hexagonal ordered Hf2Se0.5S0.5 (P-6m2, No. 187); PET-MAD-S 1.6 (machine-learned potential) (remark: without LO-TO splitting); maximum zone-center phonon frequency (no LO-TO splitting): 311 cm^-1
rhombohedral BaPbTe2 (R-3m, No. 166); r²SCAN; second-order elastic constant C13: 28.70 GPa; second-order elastic constant C33: 54.23 GPa; second-order elastic constant C44: 30.86 GPa; ν (Hill average): 0.268; speed of sound (longitudinal, polycrystalline): 3.147 km s⁻¹; polycrystalline transverse sound velocity: 1.771 km s⁻¹
Y3LuB4 (Cm), -1.6% biaxial strain in the (001) plane; LDA; electronic DOS in a window of about ±0.2 eV centered on the Fermi energy: 0.658 states/eV per atom
Sn4SSeTe2 (R3m), +2.4% biaxial strain in the (11-20) plane; optB88-vdW (remark: doubtful: the cells may differ in a second way, such as a distortion that only some of them made, so their differences needn't come from the stated change); total energy per atom referenced to zero strain: 6.282 meV per atom
LaY2LuO6 (P3m1), -1.5% biaxial strain in the (0001) plane, other dimensions held; r²SCAN; lowest zone-center optical phonon frequency (negative if imaginary): 71.71 cm^-1; one-third of the trace of the high-frequency dielectric tensor: 4.274; polarization-averaged long-wavelength refractive index: 2.067; Δn (n_e − n_o): -0.047
trigonal In3P2As (P-3m1, No. 164), uniaxial [0001] strain of -1%; r²SCAN; ρλ figure of merit for c-axis transport: 11.45 10⁻¹⁶ Ω m²; total energy per atom referenced to zero strain: 0.525 meV per atom; axial stress under uniaxial loading (tensile positive): -0.930 GPa
D022 MoNi3; PBEsol; ρ × λ (directional average): 8.607 10⁻¹⁶ Ω m²; bulk resistivity × MFP, basal plane: 6.470 10⁻¹⁶ Ω m²; ρλ figure of merit for c-axis transport: 25.37 10⁻¹⁶ Ω m²; ν (Hill average): 0.319; speed of sound (longitudinal, polycrystalline): 6.394 km s⁻¹; polycrystalline transverse sound velocity: 3.300 km s⁻¹
InAl2P2As (I-4m2); GW (G₀W₀@PBE); calculated minimum direct energy gap: 2.468 eV
hexagonal La2AgSi3 (P-6m2, No. 187); WC; electronic DOS in a window of about ±0.2 eV centered on the Fermi energy: 0.593 states/eV per atom
rock-salt InP (Fm-3m, No. 225), (110) in-plane biaxial strain of -0.5%; HSE06 (remark: without LO-TO splitting); maximum zone-center phonon frequency (no LO-TO splitting): 165 cm^-1; vs experiment: InP (F-43m): highest zone-centre phonon 304 cm⁻¹ (at room temperature, by Raman scattering, on a single crystal)
orthorhombic TaW3B4 (Pmm2, No. 25); r²SCAN; formation energy from the elements: -0.5 eV/atom
monoclinic BaSr2MgTe4 (P2/m, No. 10); r²SCAN; ⟨d⟩ from the Mg site to its 6 NNs: 3.191 angstrom